Simulation summary

* MgRh2Ir2Be2 in I4/mmm: DFT-r2SCAN volume 12 Å³/atom
* Ta2N3 in P-4m2: DFT (LDA) volume 10 Å³/atom
* B<sub>4</sub>LuNi in Cmmm: DFT-PBE volume 9 Å³/atom
* ZrO(TeO3) in P21/c: r2SCAN+D4 volume 13 Å³/atom
* OSeZr in P4/nmm: optB86b-vdW volume 15 Å³/atom
* ZnSb2O4 in P42/mbc: r2SCAN+rVV10 volume 15 Å³/atom [lab value: volume 15.28 Å³/atom (diffraction)]
* K2HgSiO4 in C2: DFT (LDA) volume 15 Å³/atom
* Lu<sub>8</sub>Na<sub>7</sub>PdS<sub>16</sub> in Cm: DFT-r2SCAN volume 22 Å³/atom
* BaTe2O7 in I4/mmm, no spin: r2SCAN+rVV10 volume 13 Å³/atom
* BrCl<sub>3</sub>Cu<sub>4</sub> in P-43m: r2SCAN+rVV10 volume 20 Å³/atom
* HgNa<sub>2</sub>O<sub>2</sub> in I4/mmm: r2SCAN+rVV10 volume 15 Å³/atom [lab value: volume 15.58 Å³/atom (diffraction)]
* KO<sub>6</sub>TeV in Ima2: r2SCAN+U volume 15 Å³/atom
* Heusler Rh2CuSn in Fm-3m: DFT-r2SCAN volume 15 Å³/atom [lab value: volume 14.51 Å³/atom (diffraction)]
* Ba<sub>2</sub>CaH<sub>7</sub>Li in P1: DFT-r2SCAN volume 16 Å³/atom
* B<sub>2</sub>LaRhRu<sub>2</sub> in Cmmm: DFT-r2SCAN volume 14 Å³/atom
* BaNa<sub>2</sub>O<sub>8</sub>V<sub>2</sub>Zn in P-3m1: DFT-r2SCAN volume 14 Å³/atom
* La<sub>3</sub>Ru in Pnma: DFT-r2SCAN volume 31 Å³/atom
* BaK<sub>2</sub>Po<sub>2</sub> in P-3m1: r2SCAN+rVV10 volume 46 Å³/atom
* N<sub>2</sub>Sr<sub>2</sub>Zn in I4/mmm: r2SCAN+rVV10 volume 19 Å³/atom [lab value: volume 19.24 Å³/atom (diffraction)]
* CsNbS<sub>4</sub>Ta in Pm: DFT-r2SCAN volume 25 Å³/atom
* MgHF in Pmn21: r2SCAN+rVV10 volume 10 Å³/atom
* BaCNi in Pnma: DFT-r2SCAN volume 22 Å³/atom
* N<sub>5</sub>Ta<sub>4</sub> in I4/m: DFT-PBE volume 11 Å³/atom
* SrNiSi3 in I4mm: DFT-r2SCAN volume 17 Å³/atom
* CsLiPt3Ga2 in P-4m2: DFT-PBE volume 24 Å³/atom
* CdH<sub>6</sub>I<sub>2</sub>N<sub>2</sub> in Imma: r2SCAN+rVV10 volume 16 Å³/atom
* Al<sub>4</sub>CN<sub>2</sub>O in I-4: DFT-HSE06 volume 11 Å³/atom
* As<sub>4</sub>Hg<sub>3</sub>In<sub>3</sub>Se<sub>2</sub> in P-4m2: DFT-PBE volume 30 Å³/atom
* O<sub>6</sub>Rb<sub>2</sub>SnTe in R3: DFT-r2SCAN volume 17 Å³/atom
* CaCo<sub>3</sub> in R-3m: DFT-r2SCAN volume 15 Å³/atom
* K2SrCl4 in I-42d: DFT-r2SCAN volume 27 Å³/atom
* F<sub>5</sub>RbSi in Pnma: DFT-r2SCAN volume 14 Å³/atom